calcium manganite in Pnma | HSE06 hybrid DFT | atomic volume: 10.2 Å^3/atom
lead hexaselenohypodiphosphate in P2_1/c | derived from a search for surface states (r²SCAN+rVV10) (remark: may differ on a face or cut of like energy) | semi-local surface gap normalised to the bulk value, E_g,surf/E_g,bulk: 98 %
(111)-oriented antiperovskite Sc3InN surface in Pm-3m | r²SCAN+rVV10 | surface energy σ: 2.00 J/m²
Ta8Ir in R-3, (2-1-13) surface | r2SCAN meta-GGA | surface energy σ: 2.69 J/m²
PbSi4Te4Se in R3m | vdW-DF-cx | ρ_calc: 5.95 g cm⁻³ | formation energy with respect to competing phases: 179 meV per atom
Ti2AsTe2 in R-3m | DFT (PBEsol) | formation energy: -0.83 eV atom⁻¹
CaZnSe2 in Pmn2_1 | DD-RSH-CAM | computed E_g (DD-RSH-CAM): 3.03 eV
Zn7Sn8BiAs16 in I-4 | r²SCAN, harmonic | lowest zone-center optical phonon frequency from r2SCAN (imaginary modes shown as negative): 22 1/cm | frequency of the top phonon branch at Γ at the r2SCAN level, ignoring LO-TO splitting: 229 1/cm | DFT (r2SCAN) frequency of the lowest-lying period-doubling lattice mode (imaginary taken as negative): 4 1/cm | maximum phonon energy ħω_max (r²SCAN): 233 1/cm
YZr2Pd9 in P4/mmm | r2SCAN meta-GGA | formation energy: -0.87 eV atom⁻¹
Y4Ge5Si2 in C222_1 | r2SCAN meta-GGA | specific surface energy of the easiest face in its most favourable termination: 0.74 J/m² | WF of the most easily formed facet in its most stable termination: 3.94 eV
β-zinc pyrovanadate | r²SCAN+U | atomic volume: 12.1 Å^3/atom; vs expt.: volume 12.71 Å³/atom (diffraction)
(010)-oriented double perovskite La2NiTiO6 surface | the study of adsorption in HSE06 (starting from r²SCAN's structures) | energy of hydrogen adsorption with the Heyd–Scuseria–Ernzerhof (HSE06) functional: -0.24 eV
Y2Co in C2/m | r2SCAN meta-GGA | atomic volume: 25.0 Å^3/atom
(11-20)-oriented ordered Cd0.25Zn0.75O surface in P3m1 | the study of adsorption in HSE06 (starting from r²SCAN's structures) (remark: at this coverage) | energy of hydrogen adsorption with the Heyd–Scuseria–Ernzerhof (HSE06) functional: -0.30 eV
Ti3Al5 in P4/mmm | r2SCAN meta-GGA | ρ_calc: 3.59 g cm⁻³ | E_coh per atom: 4.32 eV atom⁻¹ | density of states at the Fermi level: 0.579 per eV per atom
TiTe7S16 in C2, no spin | HSE06+D3 | ρ_calc: 4.18 g cm⁻³
V2Rh5Ge in Pbam | r2SCAN meta-GGA | transport spin polarisation P_t (negative for minority spin): 0.00 % | minimum plasma frequency over all directions: 1.63 eV | plasma frequency maximized over polarization directions: 1.97 eV | resistivity–mean free path product: 24.0 10⁻¹⁶ Ω m² | ρλ along the best axis: 20.1 10⁻¹⁶ Ω m² | resistivity scaling figure of merit ρ_0 × λ (worst axis): 28.0 10⁻¹⁶ Ω m²
lanthanum sulfide in Pnma | r²SCAN+rVV10 | ρ_calc: 4.98 g cm⁻³ | formation energy with respect to competing phases: -77 meV per atom | E_coh per atom: 6.08 eV atom⁻¹; vs expt.: density 4.93 g/cm³ (type A); La2S3 (phase not stated): cohesive energy 683.6 kcal/mol
Pd4Ag3 in Immm | r2SCAN meta-GGA | formation energy: -0.05 eV atom⁻¹
Hg7In32TcSe24 in P1 | r²SCAN+rVV10 | magnetization M: 0.00 μ_B/atom
(20-1)-oriented Ir2In5 surface in C2/c | r2SCAN meta-GGA (remark: on (20−1), next to Ir) | H2 dissociated-state energy with the fragments next to each other (r2SCAN meta-GGA): -0.98 eV
Au2SnF8 in P-1 | r²SCAN+rVV10 | shear modulus: 15 GPa | tensile modulus: 39 GPa
(01-12)-oriented Li12Cd6In surface in R-3 | r2SCAN meta-GGA | surface energy σ: 0.67 J/m²
příbramite (copper antimony diselenide) | r²SCAN+rVV10 | shear modulus: 25 GPa | tensile modulus: 63 GPa; vs expt.: Young's modulus 53 GPa